At the DFT (r2SCAN) level, a free-standing 2D crystal of TiPt2S2Se4 shows a mean electron effective mass of 0.89 m_e.
According to DFT-PBEsol, TaNb2CN2 in Cm, no. 8 has a calculated band gap of 0.00 eV.
At the HSE06@PBE level, CuAu-ordered InGaP2 in P-4m2 (-1% biaxial strain in the (001) plane) shows a calculated smallest direct gap of 1.533 eV. Experiment gives unstrained InGaP2 (alloy, F-43m) a band gap of 1.9 eV (295 K).
At the SCAN level, γ-Sn3N4 shows a calculated smallest direct gap of 0.547 eV. Experimentally, it has a band gap of 1.6 eV (γ, spinel, direct, approximate).